DFT results

Ru3Bi5 [P21/m] | r²SCAN+rVV10 | formation energy: 0.05 eV atom⁻¹
Sm2CrCo3Si4 [No. 115] | r²SCAN | V/N: 15.5 Å³ per atom
MnFe5 (20-23) surface [No. 186] | r²SCAN | surface energy: 2.11 J m-2
CaPb2IrO6 [No. 14] | r²SCAN | calculated band gap Eg: 0.00 eV
Cu3MoO6 [No. 2] | r²SCAN | calculated density: 5.69 g/cm^3 | formation energy ΔEcp relative to the most competing phases: 18 meV atom⁻¹ | cohesive energy of the solid: 4.72 eV atom⁻¹
ZnNi3S4 [No. 166] | r²SCAN+rVV10 | calculated minimum direct band gap: 0.95 eV
Nb6C [P21/m] | r²SCAN | calculated density: 8.25 g/cm^3 | formation energy ΔEcp relative to the most competing phases: 31 meV atom⁻¹ | cohesive energy of the solid: 6.82 eV atom⁻¹ | DOS(EF): 0.97 per eV per atom
Zr2SnO6 [No. 14] | r²SCAN+rVV10 | formation energy: -3.14 eV atom⁻¹
ZnFeOCl3 [No. 59] | r²SCAN+U+rVV10 | formation energy: -1.37 eV atom⁻¹
Rb8Sr6Lu6SnTe7O42 [No. 148] | HSE06 | Heyd–Scuseria–Ernzerhof (HSE06) bulk modulus B: 143 GPa | G_HSE06: 90 GPa | Young's modulus calculated with HSE06: 224 GPa
Cd2Mn3O8 [No. 12], pH: 14 | a Pourbaix diagram (r²SCAN, with tabulated energies of ions and oxides) | highest energy above the Pourbaix hull at pH 14 for potentials from 0.6 to 1.5 V: 0.09 eV atom⁻¹ | maximum percentage of non-O, non-H atoms lost to dissolution or gas evolution at pH 14 from 0.6 to 1.5 V: 100 % | volume of O-bearing solid corrosion products normalised to the parent volume where the parent is least stable in the 0.6 to 1.5 V window at pH 14: 0.00
YF3 [No. 63] | r²SCAN+rVV10 | formation energy: -4.51 eV atom⁻¹ [observed: YF3 (Pnma): formation enthalpy -1718 kJ/mol, or -4.451 eV/atom (298.15 K, calorimetry)]
NiFeHTeO6 [No. 4] | r²SCAN+U | rigidity modulus: 86 GPa | E-modulus: 215 GPa
Sc2V2SnGe [No. 107] | GGA-PBEsol | magnetization M: 0.00 μB per atom
Sc3O5 [No. 7] | r²SCAN | V/N: 11.6 Å³ per atom
TiWS4 [P2] | r²SCAN+rVV10 | calculated density: 5.08 g/cm^3 | formation energy ΔEcp relative to the most competing phases: 46 meV atom⁻¹ | cohesive energy of the solid: 5.44 eV atom⁻¹ | DOS(EF): 0.10 per eV per atom
chalcopyrite ZnGeSb2 (101) surface [No. 122] | r²SCAN+rVV10 | surface energy: 0.74 J m-2
monoclinic InSe | r²SCAN+rVV10 | bulk modulus B: 31 GPa [observed: bulk modulus 44 GPa (equation-of-state fit)]
LiSr2FeN2 [No. 136] | HSE06 | average altermagnetic splitting ⟨ΔE⟩ from HSE06: 0.068 eV
Y2Mn3Ni (01-12) surface [No. 166] | r²SCAN | surface energy: 1.51 J m-2
Sc2Te3 [No. 151] | the learned potential PET-MAD, at its own relaxed structure and not DFT's | V0 (MLIP-relaxed structure): 30.20 Å³ per atom | MLIP formation energy (MLIP-relaxed structures): -1.412 eV atom⁻¹ | machine-learned force field energy above the hull of competing phases at MLFF-optimised geometries: 49 meV atom⁻¹ [observed: Sc2Te3 (Fddd): volume 29.41 Å³/atom (298 K, diffraction)]
ordered Hf0.5Ti0.5N [No. 166] | r²SCAN | V/N: 10.6 Å³ per atom
TiSbCO5 [P21/c] | r²SCAN+U+rVV10 | V/N: 12.6 Å³ per atom
CsCuMgF6 [No. 8] | r²SCAN+U | maximum local magnetic moment: 1.23 Bohr magnetons | net magnetization: 0.00 T | FM stabilisation energy against the most favourable competing order: -46 meV per magnetic atom
Ba4CuN3 [No. 10] | r²SCAN+rVV10 | V/N: 26.6 Å³ per atom
TcO3 [No. 221], temperature: 300 | PET-MAD, anharmonic (SCPH), on a structure that the potential relaxed and DFT didn't | minimum static SCPH frequency in the supercell at 300 K with a machine-learning interatomic potential: 29 cm^-1 | lowest static phonon frequency among unit-cell-doubling modes at 300 K from SCPH using a machine-learning interatomic potential: 29 cm^-1 | anharmonicity score σ^A with quantum zero-point fluctuations at 300 K from SCPH using an MLIP: 0.34 | F_vib(300 K, SCPH, MLIP): 49.1 meV atom⁻¹ | onset temperature of phonon stability (SCPH, ML potential): 10 K | σ^A (300 K, SCPH, MLIP, no zero-point motion): 0.32
YPtSn (100) surface [No. 62] | r²SCAN | surface energy: 1.32 J m-2
Ba3(AsO4)2 [No. 166] | HSE06 | formation energy: -2.38 eV atom⁻¹ [observed: formation enthalpy -3421.7 kJ/mol (298.15 K)]
ordered AlSb0.8P0.2 [No. 115] | r²SCAN+rVV10 | formation energy: -0.30 eV atom⁻¹
LuCr2Zn4 [No. 139] | r²SCAN | rigidity modulus: 69 GPa | E-modulus: 167 GPa
Co3MnF12 [C2/c] | a study of an altermagnet's splitting in HSE06 (with r²SCAN's k-mesh correction) (remark: from a coarse k-mesh) | average altermagnetic splitting ⟨ΔE⟩ from HSE06: 0.005 eV
α-KrF2 | r²SCAN+rVV10 | V/N: 17.6 Å³ per atom